Calculated properties

[PBEsol] K₂TaNbO₆ (space group #6), under biaxial strain of -2.25% in the (001) plane (remark: without LO-TO splitting): ω_max(Γ) = 839 1/cm
[PBE] wurtzite ZnS, uniaxially strained by +3% along [11̄00], zero transverse strain: directionally averaged hole effective mass (harmonic mean) = 0.455 m0, strain energy = 5.771 meV atom⁻¹, uniaxial normal stress (compression negative) = 3.266 GPa; vs expt.: unstrained ZnS (P63mc): hole mass 1.4 m_e (along c, top)
[RPBE] CoCuIn (space group P3m1): DOS within ~0.2 eV of EF = 0.732 states/eV per atom
[rev-vdW-DF2] MgSn₅O₆ (space group #99), +3% biaxial strain parallel to (001), zero out-of-plane strain: average nearest-neighbor distance = 2.214 angstrom, distance from oxygen to the closest atom in its first coordination shell = 2.022 angstrom, longest O bond length in the first coordination shell = 2.294 angstrom
[PBE0@PBE] In₂Ga₃AlP₆ (space group #8): theoretical minimum direct band gap = 2.695 eV
[SCAN] GaSb (remark: without LO-TO splitting): ω_max(Γ) = 227 1/cm; vs expt.: highest zone-centre phonon 226 cm⁻¹ (by Raman scattering, on a bulk sample)
[r2SCAN] Cr₂Te₂P, ultrathin sheet (remark: not the ground state): vacuum work function = 5.16 eV
[BLYP] LiAuSe (space group P63/mmc): ΔHf = -0.59 eV/atom
[PBEsol] HfZrTi₂O₈ (space group #6), uniaxially strained by -1.5% along [010]: CBM effective mass = 1.83 m0
[PBE] HfSe₂ (space group #194), at 2 gigapascals (remark: doubtful: it includes the strain energy of another functional's geometry): enthalpy difference with respect to the octahedral 1T structure = 172.5 meV atom⁻¹
[MACE-MPA-0 (machine-learned potential)] Sn₂GeSiO₈ (space group #65), under biaxial strain of +4.5% in the (001) plane: strain energy = 38.29 meV atom⁻¹, mean in-plane normal stress in the tension-positive convention = 11.51 GPa
[PBE] LaMnCu (space group Imma) (remark: not the ground state): ρ = 7.417 g/cc, average nearest-neighbor distance = 2.880 angstrom, a-axis lattice constant = 5.448 angstrom, b = 5.480 angstrom, c-axis lattice parameter = 7.720 angstrom, mean bond length between the Cu site and its 12 nearest neighbours = 2.968 angstrom
[PBEsol] TiN, uniaxially strained by +3% along [001]: average volume per atom = 9.5 Å^3/atom; vs expt.: unstrained TiN (Fm-3m): volume 9.49 Å³/atom (diffraction)
[PBEsol] Ga₃Al₂As₂Sb₃ (space group #44), [001]–[010] shear strain: +3.6%: theoretical E_gap = 0.29 eV
[MACE-MPA-0 (machine-learned potential)] WMo2ReS8 (space group Pmm2) (remark: doubtful: it includes the strain energy of another functional's geometry): ΔHf = -0.74 eV/atom
[PBE0] Ge3Sn (space group P3m1) (remark: doubtful: the step to a band edge, which was taken from another method's bands, may not hold here): theoretical minimum direct band gap = 0.487 eV
[PBE+rVV10L] TiNb3Co8 (space group P-4m2), -1.5% biaxial strain in the (001) plane: theoretical E_gap = 0.00 eV
[r2SCAN] CdHgZn₂S₄ (space group #156), under biaxial strain of +3% in the (0001) plane: directionally averaged hole effective mass (harmonic mean) = 0.457 m0, strain energy = 12.86 meV atom⁻¹, mean in-plane normal stress in the tension-positive convention = 3.058 GPa
[PBE] HfTa₂Nb₂C₅ (space group #166), under biaxial strain of -4.5% in the (0001) plane: DOS within ~0.2 eV of EF = 0.309 states/eV per atom, strain energy = 93.72 meV atom⁻¹, mean in-plane normal stress in the tension-positive convention = -30.31 GPa
[PET-OMat-S (machine-learned potential)] zinc-blende InP (space group F-43m), -3% uniaxial strain along [110], other dimensions held: strain energy = 8.186 meV atom⁻¹, uniaxial normal stress (compression negative) = -3.380 GPa
[PBE] MoReS₄, ultrathin sheet: DOS within ~0.2 eV of EF = 0.550 states/eV per atom
[SevenNet-0 (machine-learned potential)] Hg₆PAs₃ (space group #166) (remark: doubtful: it relaxed to a cell whose proportions differ from the given one's by over 8%): B0 = 45 GPa
[PBE] VAlO₃ (space group #155): DOS within ~0.2 eV of EF = 0.505 states/eV per atom, spin polarisation of the electronic states near the Fermi level = 100 %, maximum spin magnetic moment on a single atom = 1.639 μ_B
[PET-OMAD-S (machine-learned potential)] Na2SnGeCl6 (space group P4/mmm), at 8 GPa: average volume per atom = 24.4 Å^3/atom
[HSE06@PBE] GaAs, under biaxial strain of +2% in the (110) plane: theoretical minimum direct band gap = 0.827 eV; vs expt.: unstrained GaAs (sphalerite, F-43m): band gap 1.42 eV (298 K)
[r2SCAN] MoSn₂ (space group #180): G_Hill = 80.71 GPa, polycrystalline Young's modulus (Hill) = 202.1 GPa, elastic stiffness c11 = 235.3 GPa, elastic stiffness c12 = 69.90 GPa, elastic stiffness c13 = 86.36 GPa
[PBE+D3] Al₂TeSe (space group #160): minimum optical phonon frequency ω_min at the Γ point (imaginary modes negative) = 56.08 1/cm
[LDA] SnHfSiO₆ (space group #3) (remark: doubtful): directionally averaged hole effective mass (harmonic mean) = 2.829 m0
[PBE+U] GdCoGaAl₃ (space group #51): maximum spin magnetic moment on a single atom = 6.920 μ_B
[HSE06] Hg₂STe (space group #156), +1% biaxial strain parallel to (0001), zero out-of-plane strain: theoretical E_gap = 0.00 eV
[PBEsol] SnSrHf2O6 (space group P4/mmm): minimum optical phonon frequency ω_min at the Γ point (imaginary modes negative) = -143.1 1/cm
[PET-OMat-S (machine-learned potential)] RuPb₂TaO₆ (space group #225), under biaxial strain of -1% in the (111) plane: strain energy = 1.837 meV atom⁻¹, mean in-plane normal stress in the tension-positive convention = -2.263 GPa